Formula  Symmetry  Case  Functional  Remark  Result  experimental value
GaAl2P2Sb  I-4m2  at 4 GPa  PBEsol+D3(BJ)  -  theoretical minimum vertical band gap 1.013 eV  -
trigonal silver tin gallium fluoride AgSnGaF6  P312  at p = 20 GPa  HSE06+BSE  -  Eb (lowest direct exciton) 0.710 eV; energy of the first bright exciton 2.329 eV  -
tetragonal calcium ruthenium platinum silicide CaRuPtSi2  I-4m2  -  hybrid DFT (HSE06)  -  theoretical bandgap energy 0.00 eV  -
tetragonal rubidium sodium tantalum selenide RbNa2TaSe4  I-42m  at p = 4 GPa  SCAN+rVV10  -  atomic volume 26.8 Å3/atom  -
MgSn5  R32  -  HISS  -  atomic volume 25.8 Å3/atom  -
TaNiCo2Cu2  Imm2  -  MACE-MPA-0 (machine-learned potential)  -  arithmetic mean of the Voigt and Reuss shear moduli 77.05 GPa; aggregate Young's modulus Y (VRH) 206.6 GPa; highest zone-center phonon frequency of the computed cell 385.4 cm-1; mixing enthalpy with respect to F-43m TaNiCu4 and F-43m TaNiCo4 58.20 meV atom⁻¹; Voigt-Reuss-Hill Poisson ratio ν_VRH 0.341; polycrystalline longitudinal elastic wave velocity vl 5.404 km s⁻¹  -
rhombohedral indium aluminum nitride In4AlN5  R3m  -  DFT (PBEsol)  -  atomic volume 14.5 Å3/atom  -
monoclinic calcium tantalum vanadium oxide CaTaVO6  Cm  -  MACE-MPA-0 (machine-learned potential)  -  highest zone-center phonon frequency of the computed cell 848.8 cm-1  -
cubic CoAsS  P2_13  -  rMGGAC  -  theoretical minimum vertical band gap 1.651 eV  -
Cd2Pt3Si  R-3m  -  hybrid DFT (HSE06)  -  formation energy -0.62 eV atom⁻¹  -
rhombohedral sodium lithium bismuth iodide NaLi2BiI6  R3  -  r2SCAN+D3(BJ)  -  theoretical bandgap energy 3.05 eV  -
baddeleyite-type HfO2  -  ε_[100] = -1.2%, uniaxial  PET-MAD-S 1.6 (machine-learned potential)  -  atomic volume 11.5 Å3/atom  unstrained HfO2 (P21/c): volume = 11.53 Å³/atom (diffraction)
monoclinic scandium indium aluminum nitride Sc2InAlN4  P2/m  uniaxially strained by +3.6% along [100], zero transverse strain  GW (G0W0 from r2SCAN)  -  theoretical minimum vertical band gap 2.720 eV  -
trigonal CoBaAsO6  P312  -  DFT (r2SCAN)  -  me* 2.20 m_0  -
MgP4  P21/c  at 5 GPa  DFT (r2SCAN)  -  a-axis length 5.029 angstrom; unit-cell parameter b 4.980 angstrom; length of lattice vector c 7.414 angstrom; calculated density 2.685 g/cm3; ⟨dNN⟩ 2.235 angstrom; shortest Mg–neighbor distance in the first coordination shell 2.558 angstrom  MgP4 (CdP4 type, P21/c) at ambient pressure: density = 2.56 g/cm³ (powder, directly measured density); MgP4 (P21/c): a = 5.144, b = 5.085, c = 7.526 Å (on the paper's own axes)
trigonal rubidium rhodium sulfide RbRhS2  P-3m1  -  DFT (PBEsol)  -  lowest optical phonon frequency at Γ (imaginary shown as negative) 74.12 cm-1  -
triclinic intermetallic HfNb3PdIn  P1  -  PET-OMat-S (machine-learned potential)  -  elastic Debye temperature θD 259.3 K  -
rhombohedral yttrium aluminum hydride YAlH6  R-3m  -  PET-MAD-S 1.6 (machine-learned potential)  -  elastic modulus C44 11.95 GPa; Voigt-Reuss-Hill Poisson ratio ν_VRH 0.273  -
monoclinic scandium aluminum oxide ScAlO3  P2_1/m  -  DFT (PBEsol)  doubtful  hole eff. mass (directional harmonic avg.) 2.266 m_0  -
Ba2MgS2Br2  I4/mmm  +2% biaxial strain in the (100) plane  DFT (PBEsol)  without LO-TO splitting  highest-frequency Γ mode without LO–TO splitting 406 cm-1  -
orthorhombic vanadium tantalum niobium carbide V2TaNbC4  Pmmm  -  PET-OMAD-S (machine-learned potential)  -  arithmetic mean of the Voigt and Reuss shear moduli 145.3 GPa; aggregate Young's modulus Y (VRH) 372.4 GPa; Voigt-Reuss-Hill Poisson ratio ν_VRH 0.282; polycrystalline longitudinal elastic wave velocity vl 7.376 km s⁻¹; isotropic aggregate VS 4.065 km s⁻¹; elastic Debye temperature θD 625.9 K  -
cubic intermetallic NbRh2Zn  Fm-3m  -  DFT (PBEsol)  -  density of states within about 0.2 eV of the Fermi energy 0.774 states/eV per atom; average Fermi velocity 2.729 10⁵ m/s; intraband plasma frequency ωp (isotropic average) 3.468 eV; ρ × λ (directional average) 12.72 10⁻¹⁶ Ω m²  -
trigonal lead magnesium iodide Pb2MgI6  P-31m  -  SCAN+rVV10  -  atomic volume 40.4 Å3/atom  -
SrSn2Te3  P-3m1  -  MACE-MPA-0 (machine-learned potential)  without LO-TO splitting  highest-frequency Γ mode without LO–TO splitting 143 cm-1  -
orthorhombic W4SiGe7  Imm2  -  BLYP  -  theoretical bandgap energy 0.00 eV  -
orthorhombic titanium molybdenum silicide Ti3MoSi2  Fmm2  ε_[010] = -1%, uniaxial  hybrid DFT (HSE06)  -  theoretical bandgap energy 0.00 eV  -
monoclinic VSeCl  P2_1/m  -  HSE06+D3(BJ)  doubtful: the cell isn't fully relaxed  theoretical bandgap energy 1.27 eV  -
RbBrF6  R-3m  +1.5% biaxial strain in the (10-10) plane  DFT (r2SCAN)  -  lowest optical phonon frequency at Γ (imaginary shown as negative) -36.25 cm-1  -
trigonal Hf6CNO  P312  ε_[1-100] = -3%, uniaxial  hybrid DFT (HSE06)  -  density of states within about 0.2 eV of the Fermi energy 0.475 states/eV per atom; total energy per atom referenced to zero strain 12.71 meV atom⁻¹; uniaxial stress (+ tensile, − compressive) -8.739 GPa  -
Cu2Sb-type MnAlGe  P4/nmm  at 10 GPa  DFT-LDA  -  magnetic moment per atom 0.63 μB/atom  MnAlGe (Cu2Sb type, P4/nmm) at ambient pressure: saturation moment per atom = 0.567 μB (spontaneous moment)
monoclinic zinc nitride ZnN2  C2/m  -  DFT (PBEsol)  -  formation energy 0.28 eV atom⁻¹  -
NiAs-type SnAu  -  under biaxial strain of +1.2% in the (0001) plane  DFT (r2SCAN)  -  lowest optical phonon frequency at Γ (imaginary shown as negative) 43.17 cm-1  -